First-principles data

Al3Hf2(100) surface (Fdd2, No. 43), slab thickness = 7.1 Å
functional: PBEsol
density of electronic states g(E) within roughly 0.2 eV on either side of the Fermi level: 0.839 states/eV per atom

NaOSY(11-20) surface (P3m1, No. 156), slab thickness = 8.5 Å
functional: HSE06@PBE
calculated band gap: 3.93 eV

BiSb (R3m), (11-20) surface, 6.7 Å film
functional: HSE06@PBE
calculated band gap: 0.49 eV

ordered CoGe0.5Si0.5 (P2_1, No. 4)
functional: SevenNet-0 (machine-learned potential)
mean atomic volume: 11.7 Å^3/atom

LiNaO6Ta2 (R3, No. 146)
functional: r²SCAN+rVV10
remark: doubtful
m_h* (harmonic average over directions): 2.140 m_e

half-Heusler NiSbSc(110) surface (F-43m, No. 216), slab thickness = 19.2 Å
functional: LDA
ionisation energy: 3.86 eV

monoclinic zinc tungsten oxide(001) surface, slab thickness = 5.0 Å
functional: HSE06@PBE
calculated E_g (direct): 5.812 eV

ZnCd2Hg3Te6 (P1)
functional: PBEsol
E_form: -0.27 eV atom⁻¹

HInO2 (Pmn21), (100) surface, 6.5 Å film
functional: SevenNet-0+D3(BJ) (machine-learned potential)
surface energy σ: 1.25 J/m2

Sb2SeTe2 (R3m, No. 160)
functional: PBE+D3(BJ)
remark: doubtful: the gap is so narrow that the bands may be crossed or inverted
calculated band gap: 0.11 eV
experiment: Sb2SeTe2 (alloy, R-3m): band gap 0.38 eV (4.2 K, infrared transmission)

CuPPd (P-62m, No. 189), sulfur substituting for phosphorus (9-fold site), with 16.7% sulfur
functional: TPSS
density of electronic states g(E) within roughly 0.4 eV on either side of the Fermi level: 0.417 states/eV per atom

CdSTe4Zn4(100) surface (Imm2, No. 44), slab thickness = 8.7 Å
functional: PBE
calculated band gap: 1.72 eV

B2Co2FeNi (Fmm2, No. 42)
functional: PET-OMat-S (machine-learned potential)
mean atomic volume: 8.8 Å^3/atom

CoSbS (cobalt sulfoantimonide) (P2_13, No. 198), neutral antimony on the cobalt site, 24-site supercell
functional: PBEsol
average outward displacement of the defect's nearest neighbors: 0.279 Å
maximum displacement of a host atom from its unrelaxed position: 0.373 Å

VPtNi (Imm2)
functional: PBE
mean atomic volume: 13.1 Å^3/atom

AlAsGaIn2P3 (Amm2, No. 38), neutral phosphorus on the arsenic site, 32-site supercell
functional: HSE06
calculated widest gap in the density of states around E_F: 1.622 eV
calculated E_gap (HOMO-LUMO): 1.622 eV